Q: What does DFT (r2SCAN) give for Y4IrCu3 (#25)?
A: The Vzz at the Ir nucleus is -16.5 ×10²¹ V/m², the quadrupole asymmetry parameter for iridium is 0.29, the magnitude of the Ir quadrupole coupling constant is 326 MHz and the highest Ir NQR frequency is 165 MHz.

Q: What does DFT (r2SCAN) give for Ca4Ag2AuIn (#166)?
A: The Vzz at the Au nucleus is 5.29 ×10²¹ V/m², the quadrupole asymmetry parameter for gold is 0.00, the magnitude of the Au quadrupole coupling constant is 69.9 MHz and the highest Au NQR frequency is 35.0 MHz.

Q: What does r2SCAN + spin-orbit coupling give for Cr2Fe3Al3 (#71)?
A: The orbital moment per Cr atom (M ∥ a) is -0.005 μ_B and the orbital moment μL of Cr for spins parallel to the c axis is -0.006 μ_B.

Q: What does DD-RSH-CAM give for V on Zn's site in Zn2VN3 (Cmc21) (remark: further charges may be stable)?
A: The (3+/2+) thermodynamic transition level above the valence band edge is 0.54 eV, the (3+/2+) thermodynamic transition level below the conduction band edge is 2.22 eV and the (+/0) thermodynamic transition level below the conduction band edge is 0.56 eV.

Task: estimate the DFT (r2SCAN) result for SrMgAgAu (#160).
Answer: magnitude of the Au quadrupole coupling constant 270 MHz and highest Au NQR frequency 135 MHz

Task: estimate the r2SCAN+rVV10 result for CoIrBi6 (#12).
Answer: bare electronic specific heat coefficient γ 0.88 mJ/(mol K²)

Task: estimate the r2SCAN with HSE06 band edges result for C on N's site in Al5C3N (P63mc) (in the growth that favours it most).
Answer: formation energy (EF = Eg/2) 0.00 eV

Q: What does GW (G0W0@r2SCAN) give for La3ZnAlS7 (#173)?
A: The calculated E_gap is 3.71 eV.

Task: estimate the r2SCAN with HSE06 band edges result for Al incorporated on the Ti sublattice (Al_Ti) in TiSi2O6 (#15).
Answer: (+/0) thermodynamic transition level above the valence band edge 0.51 eV

Q: What does DFT (r2SCAN) give for Ni6AuZn2 (#12)?
A: The Vzz at the Au nucleus is -8.09 ×10²¹ V/m², the quadrupole asymmetry parameter for gold is 0.49, the magnitude of the Au quadrupole coupling constant is 107 MHz and the highest Au NQR frequency is 55.7 MHz.

Q: What does r2SCAN+rVV10 give for recoil-free γ-ray resonance absorption by gold-197 in Cs3AuHF (#11)?
A: The Au quadrupole splitting is 0.13 mm/s, the Vzz at the Au nucleus is 1.23 ×10²¹ V/m² and the quadrupole asymmetry parameter for gold is 0.23.

Task: estimate the r2SCAN+rVV10 with HSE06 band edges result for cubic PbTe(100)/tetragonal ZnGa2S4(100) (remark: this method missed its lab check).
Answer: conduction band offset ΔEc (positive if lower in ZnGa2S4) -1.40 eV

Q: What does DFT (r2SCAN) give for recoil-free γ-ray resonance absorption by iridium-193 in La2IrZn16 (#160)?
A: The Ir quadrupole splitting is 0.19 mm/s.

Q: What does r2SCAN with HSE06 band edges give for N on O's site in BeO (P42/mnm) (in the growth that favours it most)?
A: The formation energy (EF = Eg/2) is 1.04 eV.

Task: estimate the DFT (r2SCAN) result for IrAgIn4 (#140).
Answer: Vzz at the Ir nucleus 2.99 ×10²¹ V/m², quadrupole asymmetry parameter for iridium 0.00, magnitude of the Ir quadrupole coupling constant 59.0 MHz and highest Ir NQR frequency 29.5 MHz

Task: estimate the DFT (r2SCAN) result for Na2Ti3O7 (sodium trititanate) (#11) (temperature: 300 K).
Answer: median heat-carrier speed in the least thermally conductive direction 2.7 km s⁻¹ and median phonon lifetime (heat-carrying modes, minimum-κ direction) 6.0 ps

Task: estimate the DFT (r2SCAN) result for Ni4Pt (#74).
Answer: Vzz at the Pt nucleus -5.19 ×10²¹ V/m² and quadrupole asymmetry parameter for platinum 0.96

Q: What does r2SCAN + spin-orbit coupling give for perovskite BaZrS3 (Pnma) (remark: The undoped crystal's own electrons and holes change the coefficient by 10 μV/K or more up to 10¹⁸ per cm³ at 900 K, and the second set's often at heavier doping and lower temperature too. Those values hang on the gap, and on giving electrons and holes the same relaxation time. r2SCAN usually makes a gap too narrow. HSE06 gives these bands a gap of 1.75 eV)?
A: The undoped Seebeck coefficient at 600 K in the density-of-states scattering model is -1038 uV/K.

Task: estimate the r2SCAN with HSE06 band edges result for Fe incorporated on the In sublattice (Fe_In) in In3AlN4 (#8) (Wyckoff 2a, (x, y, z) = (0, 0, 0), μi fixed by the compound's decomposition products).
Answer: ΔEf(q = +3) with the Fermi energy at the VBM -0.40 eV and ΔEf(q = +2) with the Fermi energy at the VBM -0.56 eV

Q: What does DFT (r2SCAN) give for a neutral missing In atom (v_In) in stannite-type CuZn2InSe4 (In-rich conditions) (remark: ends as Cu on In's site beside a vacancy of Cu)?
A: The defect formation enthalpy ΔHf is 2.44 eV.

Q: What does DFT (r2SCAN) give for BaAuZn2Ga (#44)?
A: The Vzz at the Au nucleus is 28.5 ×10²¹ V/m² and the quadrupole asymmetry parameter for gold is 0.47.

As measured, Sr2VO4 (I4/mmm) has a band gap of 0.2 eV (film, optical conductivity).
Task: estimate the r2SCAN+U result for Sr2VO4 (#12).
Answer: calculated E_gap 0.94 eV

Q: What does DFT (r2SCAN) give for Ca6MgAg (#139)?
A: The ħω_p is 3.26 eV, the root mean square (RMS) electron velocity on the Fermi surface is 4.48 ×10⁵ m/s, the ρ0λ product is 23.4 ×10⁻¹⁶ Ω m², the lowest plasma frequency ωp is 2.11 eV, the Drude plasma energy (maximum over directions) is 3.70 eV and the resistivity scaling figure of merit ρλ for the best axis is 18.9 ×10⁻¹⁶ Ω m².

Q: What does r2SCAN with HSE06 band edges give for S on N's site in Hf2ON2 (I4/mmm)?
A: The no-phonon line energy for hole trapping by the defect in charge state 0 is 2.17 eV and the PL band maximum ħω_max for radiative capture of a VBM hole in charge state 0 is 1.04 eV.